First-principles data

When MgSO4 (Cmcm) is measured, a = 5.175, b = 7.876, c = 6.495 Å (300 K, diffraction, on the paper's own axes) and the density is 2.96 g/cm³ (orthorhombic). According to r2SCAN, anhydrous magnesium sulfate (Cmcm) has a unit-cell edge length a of 6.399 angstrom, a lattice parameter b of 7.052 angstrom, a lattice parameter c of 6.073 angstrom, a theoretical density of 2.917 g cm⁻³, an average nearest-neighbor distance ⟨dNN⟩ of 1.558 angstrom and an average bond length from Mg to its 6 closest atoms of 2.080 angstrom.
According to PBEsol, Sc₅AlN₆ (P2/m) has a unit-cell edge length a of 5.414 angstrom, a lattice parameter b of 3.120 angstrom and a lattice parameter c of 7.637 angstrom.
At the PBEsol level, Nb3C2I (P-3m1) shows a unit-cell edge length a of 3.246 angstrom and a lattice parameter c of 9.445 angstrom.
At the rev-vdW-DF2 level, Bi substituting for Te (site 4 of 4) in W3MoS4Te4 (P3m1) (8.33% Bi) shows a unit-cell edge length a of 3.347 angstrom, a lattice parameter c of 26.43 angstrom, an average distance from the dopant site to its 3 nearest neighbors of 2.890 angstrom and a relative change in mean atomic volume of -0.049 %.
At the PBE level, TiSiO4 (Pnc2) shows a unit-cell edge length a of 4.757 angstrom, a lattice parameter b of 4.405 angstrom and a lattice parameter c of 5.226 angstrom.
According to r2SCAN, K₂SbNbO₆ (Pmm2) has a unit-cell edge length a of 3.978 angstrom, a lattice parameter b of 7.931 angstrom and a lattice parameter c of 4.009 angstrom.
At the PBE+D3(BJ) level, a substitutional iodine impurity at the sulfur site (I_S) (site 3 of 6) in ZrMoS₃Te (P3m1) (5.56% I) shows a unit-cell edge length a of 3.445 angstrom, a lattice parameter c of 24.87 angstrom, an average distance from the dopant site to its 3 nearest neighbors of 2.787 angstrom and a relative change in mean atomic volume of 2.033 %.
At the PBEsol level, a substitutional carbon impurity at the nitrogen site (C_N) (next to 4 Ga) in InGa₂N₃ (I-4m2) (under +2% of biaxial strain in the (001) plane (on the ordered crystal's own axes), 16.7% C) shows a unit-cell edge length a of 3.348 angstrom, a lattice parameter c of 13.91 angstrom, an average distance from the dopant site to its 4 nearest neighbors of 1.986 angstrom and a relative change in mean atomic volume of 1.217 %.
At the PBE level, MgZnSe2 (P3m1) shows a unit-cell edge length a of 4.143 angstrom, a lattice parameter c of 6.785 angstrom, a theoretical density of 4.077 g cm⁻³, an average nearest-neighbor distance ⟨dNN⟩ of 2.510 angstrom and a minimum distance between any two atoms of 2.482 angstrom.
When CdS (F-43m) is measured, a = 5.82 Å (zincblende, 300 K) and the density is 4.82 g/cm³ (cubic). At the LDA level, zincblende cadmium monosulfide shows a unit-cell edge length a of 5.773 angstrom, a theoretical density of 4.988 g cm⁻³, an average nearest-neighbor distance ⟨dNN⟩ of 2.500 angstrom and an average bond length from S to its 4 closest atoms of 2.500 angstrom.
According to PBEsol, a substitutional germanium impurity at the silicon site (Ge_Si) in MnP-type nickel monosilicide (1 in 16) has a unit-cell edge length a of 5.108 angstrom, a lattice parameter b of 3.371 angstrom, a lattice parameter c of 5.521 angstrom, an average distance from the dopant site to its 8 nearest neighbors of 2.458 angstrom and a relative change in mean atomic volume of 0.716 %.
At the PBE level, Cu2InGaO4 (P-6m2) shows a unit-cell edge length a of 3.187 angstrom and a lattice parameter c of 23.29 angstrom.
According to PBEsol, a substitutional iron impurity at the gallium site (Fe_Ga) (next to 2 As and 2 P) in Ga₂Al₂As₃P (Pm) (1 in 8) has a unit-cell edge length a of 6.508 angstrom, a lattice parameter b of 3.958 angstrom, a lattice parameter c of 6.843 angstrom, an average distance from the dopant site to its 4 nearest neighbors of 2.361 angstrom and a relative change in mean atomic volume of -0.485 %.
According to rev-vdW-DF2, Pb substituting for Bi (site 2 of 2) in SnBi4Te7 (P-3m1) (25% Pb) has a unit-cell edge length a of 4.416 angstrom, a lattice parameter c of 24.10 angstrom, an average distance from the dopant site to its 6 nearest neighbors of 3.222 angstrom and a relative change in mean atomic volume of -1.133 %.
According to PBE+D3(BJ), a substitutional sulfur impurity at the selenium site (S_Se) in 1T-platinum(IV) selenide (P-3m1) (1 in 18) has a unit-cell edge length a of 3.758 angstrom, a lattice parameter c of 4.831 angstrom, an average distance from the dopant site to its 3 nearest neighbors of 2.422 angstrom and a relative change in mean atomic volume of -0.575 %.
At the PBEsol level, In₂AlBP₄ (Cm) shows a unit-cell edge length a of 14.12 angstrom, a lattice parameter b of 3.794 angstrom, a lattice parameter c of 6.705 angstrom, a theoretical density of 4.033 g cm⁻³, an average nearest-neighbor distance ⟨dNN⟩ of 2.219 angstrom and a β (conventional cell) of 116.2 °.
According to PBE, a substitutional bismuth impurity at the niobium site (Bi_Nb) (next to 3 C and 2 N) in Nb₃VC₂N₂ (P-6m2) (8.33% Bi) has a unit-cell edge length a of 3.664 angstrom, a lattice parameter c of 8.763 angstrom, an average distance from the dopant site to its 5 nearest neighbors of 2.277 angstrom and a relative change in mean atomic volume of 3.232 %.
At the PBEsol level, a (110) surface slab of CaLaCd₂ (about 11 Å thick) shows a unit-cell edge length a of 5.399 angstrom, a lattice parameter b of 7.635 angstrom, an average nearest-neighbor distance ⟨dNN⟩ of 3.216 angstrom and an out-of-plane distance between the outermost atoms of 8.276 angstrom.
According to r2SCAN, a substitutional boron impurity at the nitrogen site (B_N) (site 3 of 3) in HfZr₅N₆ (P-6m2) (16.7% B) has a unit-cell edge length a of 3.214 angstrom, a lattice parameter c of 16.61 angstrom, an average distance from the dopant site to its 6 nearest neighbors of 2.336 angstrom and a relative change in mean atomic volume of 3.416 %.
According to PBE, GeSi₂N₄ (P2₁/m) has a unit-cell edge length a of 7.793 angstrom, a lattice parameter b of 2.985 angstrom, a lattice parameter c of 7.824 angstrom, a theoretical density of 3.881 g cm⁻³, an average nearest-neighbor distance ⟨dNN⟩ of 1.758 angstrom and a β (conventional cell) of 119.7 °.
According to PBE, Ga substituting for Si (site 2 of 3) in Ge3Si5 (Cmm2) (10% Ga) has a unit-cell edge length a of 7.892 angstrom, a lattice parameter b of 7.928 angstrom, a lattice parameter c of 5.612 angstrom, an average distance from the dopant site to its 4 nearest neighbors of 2.435 angstrom and a relative change in mean atomic volume of 1.274 %.
According to PBEsol, Si₂CGe (P-4m2) has a unit-cell edge length a of 3.485 angstrom and a lattice parameter c of 9.946 angstrom.
Experiment gives RuP4 (P-1) a = 4.713 Å (diffraction, on the paper's own axes). At the LDA level, beta-ruthenium tetraphosphide (P-1) shows a unit-cell edge length a of 4.674 angstrom, a lattice parameter b of 7.093 angstrom and a lattice parameter c of 7.470 angstrom.
According to PBEsol, a substitutional indium impurity at the scandium site (In_Sc) in cubic scandium(III) nitride (1 in 16) has a unit-cell edge length a of 4.485 angstrom, an average distance from the dopant site to its 6 nearest neighbors of 2.304 angstrom and a relative change in mean atomic volume of 0.841 %.
In experiments on Cu (Fm-3m), a = 3.615 Å (fcc, precise measurement). According to r2SCAN, copper (Fm-3m) has a unit-cell edge length a of 3.582 angstrom.
According to PBEsol, Ti₅VC₆ (C2/m) has a unit-cell edge length a of 5.220 angstrom, a lattice parameter b of 9.043 angstrom, a lattice parameter c of 5.221 angstrom, a theoretical density of 5.179 g cm⁻³, an average nearest-neighbor distance ⟨dNN⟩ of 2.115 angstrom and a β (conventional cell) of 109.5 °.
At the PBE level, N substituting for O (next to 1 Ga and 3 In) in InGaZnO4 (R3m) (1 in 16) shows a unit-cell edge length a of 3.369 angstrom, a lattice parameter c of 26.14 angstrom, an average distance from the dopant site to its 4 nearest neighbors of 2.161 angstrom and a relative change in mean atomic volume of 0.510 %.
In the lab, ZrOs (Pm-3m) shows a = 3.263 Å (diffraction). According to PBE, ZrOs (Pm-3m) has a unit-cell edge length a of 3.282 angstrom, a theoretical density of 13.22 g cm⁻³, an average nearest-neighbor distance ⟨dNN⟩ of 2.842 angstrom and a minimum distance between any two atoms of 2.842 angstrom.
According to r2SCAN, TaW7N8 (Pm) has a unit-cell edge length a of 5.735 angstrom, a lattice parameter b of 2.864 angstrom and a lattice parameter c of 9.996 angstrom.
In experiments on VO2 (P42/mnm), a = 4.551, c = 2.851 Å (rutile type). At the PBEsol level, rutile vanadium(IV) oxide (P4₂/mnm) shows a unit-cell edge length a of 4.539 angstrom and a lattice parameter c of 2.808 angstrom.
Measurements on AgPt3 (Pm-3m) find a = 3.9 Å (AuCu3 I type (L1_2)). At the PBE level, L12 AgPt₃ shows a unit-cell edge length a of 3.996 angstrom.
According to r2SCAN, a substitutional boron impurity at the carbon site (B_C) (next to 3 Si and 1 Ti) in HfTi₂Si₃C₆ (P31m) (5.56% B) has a unit-cell edge length a of 5.720 angstrom, a lattice parameter c of 5.170 angstrom, an average distance from the dopant site to its 4 nearest neighbors of 2.073 angstrom and a relative change in mean atomic volume of 0.845 %.